Within r2SCANh, TlSH (Cmcm) is found to have a calculated E_g^dir of 1.91 eV, a calculated band gap with SOC of 1.24 eV, a calculated density of 5.88 g cm⁻³ and a decomposition energy (negative if stable) of 17 meV per atom.

Within r2SCAN, ThMnC2 (Amm2) is found to have a net spin moment of 0.0 Bohr magnetons per atom.

CsNaCdTe2 (P3m1) was studied in HSEsol, where its net spin moment equals 0.0 Bohr magnetons per atom.

Within r2SCAN, ThMnCoGe2 (P4/nmm) is found to have a calculated density of 9.24 g cm⁻³, a cohesive energy E_c of 4.90 eV atom⁻¹ and a density of states at the Fermi energy of 0.519 per eV per atom.

Experiment gives LiZnP (F-43m) a volume of 16.08 Å³/atom (diffraction). LiZnP (R3m) was studied in r2SCAN, where its average volume per atom equals 15 Å3/atom.

Ni3Te (I4/mmm) was studied in r2SCAN+rVV10, where its average volume per atom equals 16 Å3/atom.

Within PBE, HoWN3 (Pnma) (remark: 4f moments left out) is found to have a net spin moment of 0.0 Bohr magnetons per atom.

full-Heusler LiRhGa2 was studied in r2SCAN, where its net spin moment equals 0.0 Bohr magnetons per atom.

Li2Mn2(PO4)3 (P21/c) was studied in r2SCAN+U, where its average volume per atom equals 11 Å3/atom.

In experiments on Na2La2Ti3O10 (I4/mmm), the band gap is 3.5 eV (powder). Na2La2Ti3O10 (I4/mmm) was studied in r2SCAN, where its calculated E_g^dir equals 2.72 eV.

Ba2CrPaO6 (P4/mbm) (compare: structure) was studied in RPBE, where its V_RPBE equals 15.38 Å3/atom, its RPBE formation energy equals -2.763 eV atom⁻¹ and its largest atomic magnetic moment calculated with the RPBE functional equals 2.44 Bohr magnetons.

Measurements on KClO4 (Pnma) find a band gap of 6.0 eV (approximate value). Within r2SCAN, KClO4 (Cmcm) is found to have a calculated E_gap of 6.6 eV.

Ni2Hf3Ta2O13 (C2/m) was studied in PBE, where its net spin moment equals 0.0 Bohr magnetons per atom.

Within HSE06, Ba2H3PO4(HPO3)2 (P1) is found to have a calculated E_g^dir of 7.52 eV.

K2TlCl3 (Immm) was studied in r2SCAN+rVV10, where its calculated E_gap equals 4.2 eV.

K4CuO4 (P-1) was studied in r2SCAN, where its calculated density equals 2.93 g cm⁻³ and its cohesive energy E_c equals 3.20 eV atom⁻¹.